How well do first-principles methods describe fluorite-type AuIn2?

Lattice constant a. In the lab it is 6.515 Å (fluorite type), 6.517 Å (CaF2 type), 6.5 Å (C1 (fluorite or antifluorite type)) and 6.502 Å (fluorite). Calculations give 6.574 Å with r2SCAN, 6.54 Å with AM05, 6.564 Å with vdW-DF-cx, 6.753 Å with revPBE, 6.535 Å with PBEsol, 6.584 Å with HSE06, 6.499 Å with HSEsol, 6.78 Å with RPBE, 6.487 Å with SCAN, 6.689 Å with PBE, 6.571 Å with PBE0, 6.543 Å with r2SCAN+D4, 6.62 Å with optB86b-vdW and 6.466 Å with LDA.

Resistivity at 300 K. Experiment gives 6.3 μΩ cm (273 K) and 8 μΩ cm (295 K, quoted from Jan et al.). Calculations give 7.806 μΩ cm with r2SCAN, 7.661 μΩ cm with PBEsol and 8.6 μΩ cm with PBEsol + SOC.

Melting point. Measurements give 817 K and 814 K. Calculations give 719.8 K with PBEsol.